Cd6S2SeTe3 [P3m1] was studied in optB88-vdW (remark: doubtful: the gap is so narrow that the bands may be crossed or inverted), where its calculated minimum direct band gap equals 0.019 eV.
Within optB88-vdW, SnBrI [Pnma] is found to have a calculated minimum direct band gap of 2.334 eV.
Within rev-vdW-DF2, C28H14Cl2N4 [P-1] ((001) plane strained biaxially by +2.25%) (remark: doubtful: the gap is so narrow that the bands may be crossed or inverted) is found to have a calculated minimum direct band gap of 0.096 eV.
C7H4BrNO [P21] (under 1 GPa) was studied in GW (G₀W₀@PBEsol), where its calculated minimum direct band gap equals 4.847 eV.
Within LC-ωPBE, GaAl4As4Sb [Imm2] (+1.5% biaxial strain in the (001) plane) (remark: doubtful: the k-mesh, or the interpolation on it, may be too coarse) is found to have a calculated minimum direct band gap of 7.116 eV.
Cs2NbO3F [I4mm] was studied in PBEsol, where its calculated minimum direct band gap equals 2.411 eV.
Experiment gives unstrained In2O3 (cubic, Ia-3) a band gap of 2.8 eV. In2O3 [Cmc21] ((001) plane strained biaxially by +1.5%) was studied in HSE06, where its calculated minimum direct band gap equals 2.627 eV, its energy relative to the unstrained structure equals 3.006 meV per atom and its direction-averaged in-plane stress σ_ip (positive for tension) equals 1.662 GPa.
Within HSE06, Sn2Ge5Te7 [R-3m] (uniaxial strain ε = +2% along [0001]) (remark: doubtful: the gap is so narrow that the bands may be crossed or inverted) is found to have a calculated minimum direct band gap of 0.351 eV.
Within PBEsol+D3(BJ), CdMg7S6Se2 [P3m1] is found to have a calculated minimum direct band gap of 2.247 eV.
SnGe8Si3 [P3m1] was studied in revPBE0, where its calculated minimum direct band gap equals 0.918 eV.
Within HSEsol+SOC, C4H4TlI3N2 [P-1] is found to have a calculated minimum direct band gap of 2.693 eV.
YLu2TaO7 [Cmcm] was studied in HSE06, where its calculated minimum direct band gap equals 5.053 eV.
Within HSE06, YRhH6 [R-3m] (uniaxial strain ε = -1% along [0001]) is found to have a calculated minimum direct band gap of 3.023 eV, an energy relative to the unstrained structure of 0.359 meV per atom and a uniaxial stress (tension positive) of -1.183 GPa.
Within evGW0@PBEsol, BaCdAsF [P4/nmm] (uniaxial strain ε = -0.75% along [001]) is found to have a calculated minimum direct band gap of 1.595 eV.
K2Li4SbAs [Pmm2] was studied in PBEsol+D3(BJ), where its calculated minimum direct band gap equals 0.949 eV.
Within LDA, C18H10F2N2 [P21/c] is found to have a calculated minimum direct band gap of 2.085 eV.
In the lab, Li3PO4 (Pnma) shows an optical gap of 8.16 eV (single crystal, 293 K, optical absorption edge at K = 100 cm-1). Li3PO4 [P-43m] was studied in vdW-DF2, where its calculated minimum direct band gap equals 5.861 eV.
TlGaF6 [R-3] (lattice fixed to that of InGaF6) was studied in evGW@r2SCAN, where its calculated minimum direct band gap equals 7.479 eV.
Within r2SCAN+rVV10, ZrHfSnSe6 [P3m1] is found to have a calculated minimum direct band gap of 1.312 eV.
AgSnGaF6 [P3] ((0001) plane strained biaxially by +0.75%) was studied in rev-vdW-DF2, where its calculated minimum direct band gap equals 3.653 eV.
Ni2In-type SrF2 (under 6 GPa) was studied in B3LYP, where its calculated minimum direct band gap equals 8.937 eV and its median of the energy distribution of optical transitions equals 16.55 eV.
Within optB88-vdW, Hf3ZrO8 [P-4m2] (lattice fixed to that of Hf3TiO8) is found to have a calculated minimum direct band gap of 4.530 eV.
Within PBEsol+SOC, Ca3YNP2 [Immm] is found to have a calculated minimum direct band gap of 0.742 eV.
Bi4As2Se3 [P-3m1] was studied in r2SCAN+D4, where its calculated minimum direct band gap equals 0.611 eV.